With MACE-MPA-0 (machine-learned potential), we obtain for the Mo-Co-Ag compound Mo2Co3Ag2 [R3m, no. 160] (remark: without LO-TO splitting) a highest zone-center phonon of 196 cm-1.

Calculations on TiNi5 [C2/m] with r2SCAN+rVV10 yield a density of states within about 0.2 eV of the Fermi level of 1.022 states/eV per atom.

With HSE06 hybrid DFT, we obtain for the thallium nickel selenide Tl2Ni3Se4 [Fmmm, no. 69] a theoretical band gap of 0.93 eV.

Calculations on Pb2Mg3S4Se [R3m, no. 160] with DFT-LDA (remark: doubtful: it includes the strain energy of another functional's geometry) yield a formation energy of -1.04 eV/atom.

With SOGGA, we obtain for the lanthanum iron nitride La3Fe2N6 [I4/mmm, no. 139] a density of states within about 0.4 eV of the Fermi level of 0.515 states/eV per atom, a spin polarisation near the Fermi level of -29.08 % and a largest spin moment on one atom of 1.935 μB.

With mBEEF, we obtain for the manganese rhodium antimonide Mn2Rh3Sb [P-3m1, no. 164] (-3% biaxial strain in the (0001) plane) a density of states within about 0.2 eV of the Fermi level of 0.329 states/eV per atom, a spin polarisation near the Fermi level of 31.02 % and a largest spin moment on one atom of 3.982 μB.

With DFT (PBEsol), we obtain for the Ag-Au-Cu-In compound AgAu2CuIn2 [P3m1, no. 156] (on the lattice of NiAu2CuIn2) a mean distance to the nearest neighbour of 2.715 Å and a mean distance from the Ag site to its 11 nearest neighbours of 2.854 Å.

With PET-OMAD-S (machine-learned potential), we obtain for CrB-type NbB [Cmcm] (+2% uniaxial strain along [100]) a volume of 11.4 Å³/atom. In the lab, unstrained NbB (Cmcm) shows a volume of 11.39 Å³/atom (diffraction).